Simulation summary

crystal & space group & method & heat of formation [eV atom⁻¹] & experiment \\
\hline
Mg9NiCu8Sn9 & I-4m2 & DFT (r2SCAN) & -0.2 & - \\
Ti3ON & R3m & DFT (r2SCAN) & -1.9 & - \\
B2 AgSc & Pm-3m & r²SCAN+rVV10 & -0.3 & formation enthalpy -52.5 kJ/mol, or -0.272 eV/atom \\
TlBiSb & P-6m2 & DFT (r2SCAN) & 0.1 & - \\